{"formula": "FeCu2Na3O6", "sg": "#12", "xc": "r²SCAN+U", "total magnetic moment per atom [μ_B/atom]": 0.00}
{"formula": "Y3SiS2", "sg": "#71", "case": "(105) facet", "xc": "r²SCAN+rVV10", "E_surf [J/m²]": 1.03}
{"formula": "D022 TaNi3", "sg": "I4/mmm", "xc": "r²SCAN+rVV10", "mean atomic volume [Å³ per atom]": 11.9, "expt.": "volume = 12.26 Å³/atom (diffraction)"}
{"formula": "Bi2O6S", "sg": "#15", "xc": "r2SCAN meta-GGA", "calculated density [g/cm^3]": 7.69, "decomposition energy (negative if stable) [meV per atom]": -46, "cohesive energy [eV/atom]": 4.18}
{"formula": "Zr5Ti7O24", "sg": "Pc", "xc": "G0W0 with the Bethe-Salpeter equation (from r²SCAN)", "calculated optical energy gap from BSE on top of G0W0 [eV]": 4.20, "lowest direct excitonic transition energy from G₀W₀ and the Bethe–Salpeter equation [eV]": 4.21, "calculated exciton binding energy included in the optical gap [eV]": 0.84}
{"formula": "alpha-Zr5Si4", "case": "(221) facet", "xc": "r2SCAN meta-GGA", "E_surf [J/m²]": 1.93}
{"formula": "LaOsGe3", "sg": "I4mm", "case": "(100) surface", "xc": "DFT (PBEsol)", "E_surf [J/m²]": 1.31}
{"formula": "ScSb", "sg": "#221", "xc": "r2SCAN meta-GGA", "heat of formation [eV/atom]": -0.67, "expt.": "ScSb (Fm-3m): formation enthalpy = -224 kJ/mol (298 K, direct synthesis calorimetry)"}
{"formula": "AlCo5", "sg": "#189", "case": "(0001) facet", "xc": "RPBE", "DFT-RPBE adsorption energy E_ads of H [eV]": -0.46}
{"formula": "YNbO8Te2", "sg": "#64", "case": "(010) facet", "xc": "r2SCAN meta-GGA", "E_surf [J/m²]": 0.59}
{"formula": "CuPrSe2", "sg": "#14", "xc": "HSE06 hybrid DFT", "remark": "4f levels left out", "calculated bandgap energy [eV]": 1.60}
{"formula": "Sr2NiMoO6", "sg": "C2/m", "xc": "HSE06 hybrid DFT", "maximum magnetic moment on an individual atom [Bohr magnetons]": 1.72, "saturation magnetic polarisation Js [T]": 0.00, "energy of the lowest non-ferromagnetic order relative to the ferromagnetic state [meV per magnetic atom]": -15, "expt.": "Sr2NiMoO6 (I4/m): ordered moment = 1.88 μB (for Ni, at 20 K, by neutron diffraction, on a powder)"}